First-principles data

WTi<sub>8</sub> in I4/mmm | DFT (PBEsol) (remark: without LO-TO splitting) | top optical phonon: 247 cm-1
α-NbO2 in I41/a | optPBE-vdW | calculated band gap: 0.48 eV; vs experiment: band gap 0.88 eV
LiCuZnHfS<sub>4</sub> in P222 | DFT (r2SCAN) | mean electron mass: 0.52 m_e
Zn<sub>3</sub>S<sub>2</sub>Se in R3m | r²SCAN+SOC | volume: 20.6 Å³/atom
Ti2TaMoRh2 in P4mm, on the lattice of Ti2TaMoCu2 | hybrid DFT (HSE06) | density of states within about 0.2 eV of the Fermi level: 0.653 states/eV per atom
BaCu<sub>2</sub>O<sub>2</sub> in I4<sub>1</sub>/amd, +1.5% (110) biaxial strain | PET-OMAD-S (machine-learned potential) | volume: 16.3 Å³/atom; vs experiment: unstrained BaCu2O2 (I41/amd): volume 16.48 Å³/atom (diffraction)
Cr3Fe in Pm-3n | OFR2 (remark: doubtful) | volume: 10.8 Å³/atom
In<sub>2</sub>Al<sub>3</sub>AsSb<sub>4</sub> in R3m | HISS | calculated band gap: 0.89 eV
MnFe3 in Pmma | DFT (PBEsol) | volume: 10.8 Å³/atom
Mg<sub>2</sub>PtPd<sub>3</sub> in Cmmm, under biaxial strain of +2.25% in the (001) plane, other dimensions fixed | mBEEF | density of states within about 0.2 eV of the Fermi level: 0.447 states/eV per atom
Ta<sub>3</sub>W<sub>3</sub>Mo<sub>2</sub> in Immm, uniaxial strain ε = +2.4% along [001] | HISS | density of states within about 0.2 eV of the Fermi level: 0.469 states/eV per atom | energy relative to the unstrained cell: 8.362 meV/atom | uniaxial stress, positive in tension: 6.505 GPa
CaSc2O4 in Pnma, +4.5% uniaxial strain along [010], other dimensions held | DFT (PBEsol) (remark: doubtful: two programs disagree under PBEsol) | energy relative to the unstrained cell: 22.64 meV/atom
Ag<sub>3</sub>ClI<sub>2</sub> in Imm2 | hybrid DFT (HSE06) | calculated smallest direct gap: 2.442 eV
Pd<sub>3</sub>Fe in P6<sub>3</sub>/mmc | PET-OMat-S (machine-learned potential) | energy of formation: -0.10 eV/atom; vs experiment: Pd3Fe (Pm-3m): formation enthalpy -63.99 kJ/mol (high-temperature direct synthesis calorimetry)
TaCuAl in Imma | DFT (r2SCAN) (remark: doubtful: two programs disagree under PBEsol) | density of states within about 0.2 eV of the Fermi level: 0.487 states/eV per atom
SrZnBiF in P4/nmm, +0.5% (001) biaxial strain | DFT (PBEsol) | energy relative to the unstrained cell: 0.282 meV/atom | mean in-plane stress, positive in tension: 0.408 GPa
CrRh<sub>6</sub>Ag in P4/mmm | DFT (PBEsol) | density: 11.88 g/cm³ | mean distance to the nearest neighbour: 2.622 Å | lattice constant a: 3.781 Å | lattice constant c: 7.600 Å | mean distance from the Ag site to its 12 nearest neighbours: 2.730 Å
NaYO<sub>2</sub> in I4<sub>1</sub>/amd | MACE-MPA-0 (machine-learned potential) | energy of formation: -2.92 eV/atom
Mg<sub>2</sub>VO<sub>3</sub> in Immm, uniaxial strain ε = +2% along [010] | hybrid DFT (HSE06) | net moment: 0.00 μB/atom
Al<sub>6</sub>GaP<sub>4</sub>As<sub>3</sub> in R3m | hybrid DFT (HSE06) | volume: 21.5 Å³/atom
SrCuSF in P4/nmm, -1.2% uniaxial strain along [001] | DFT (PBEsol) | median energy of the optical transitions: 5.900 eV | energy relative to the unstrained cell: 0.603 meV/atom | uniaxial stress, positive in tension: -0.858 GPa
FrKNaAuTe2 in P3m1, on the lattice of FrKAgAuTe2 | DFT (r2SCAN) | mean distance to the nearest neighbour: 3.085 Å | mean distance from the Na site to its 3 nearest neighbours: 2.783 Å
Al<sub>3</sub>In<sub>3</sub>P<sub>2</sub>As<sub>3</sub>Sb in Pmm2 | MS2 (remark: doubtful: it includes the strain energy of another functional's geometry) | energy of formation: -0.36 eV/atom
C<sub>7</sub>H<sub>12</sub>Cl<sub>6</sub>N<sub>6</sub>O<sub>6</sub> in C2 | r²SCAN0 | calculated band gap: 6.48 eV
Ba2NbIrO6 in Fm-3m | hybrid DFT (HSE06) (remark: doubtful) | mean electron mass: 0.38 m_e
V<sub>4</sub>PbC<sub>2</sub>As in P-6m2 | DFT (PBEsol) (remark: without LO-TO splitting) | top optical phonon: 669 cm-1
Sr<sub>2</sub>Si<sub>3</sub> in Cmcm, +1.2% (001) biaxial strain | DFT (PBEsol) | density of states within about 0.2 eV of the Fermi level: 0.492 states/eV per atom | energy relative to the unstrained cell: 1.931 meV/atom | mean in-plane stress, positive in tension: 1.195 GPa
Ta<sub>4</sub>MgC<sub>2</sub>As in P-6m2 | PET-OMat-S (machine-learned potential) | elastic constant C44: 84.99 GPa | Poisson's ratio (Hill average): 0.230 | longitudinal speed of sound in a polycrystal: 4.771 km/s | transverse speed of sound in a polycrystal: 2.825 km/s | elastic Debye temperature: 375.1 K
Mn<sub>2</sub>IrCo<sub>2</sub>CuAl<sub>2</sub> in Fmm2 | DFT (PBEsol) | density: 9.189 g/cm³ | mean distance to the nearest neighbour: 2.471 Å | lattice constant a: 8.194 Å | lattice constant b: 8.205 Å | lattice constant c: 11.56 Å
L21 MnCo<sub>2</sub>Al, +0.8% (110) biaxial strain | v2-sregTM | density of states within about 0.2 eV of the Fermi level: 0.503 states/eV per atom | mean Fermi velocity: 1.680 10⁵ m/s | spin polarisation near the Fermi level: 84.49 % | largest spin moment on one atom: 2.610 μB
Si<sub>5</sub>C in P2/m, -2.25% (001) biaxial strain | DFT (LDA) | density of states within about 0.4 eV of the Fermi level: 0.129 states/eV per atom
Rb<sub>2</sub>AgCrI<sub>6</sub> in P-3m1 | MS1 | mean electron mass: 1.16 m_e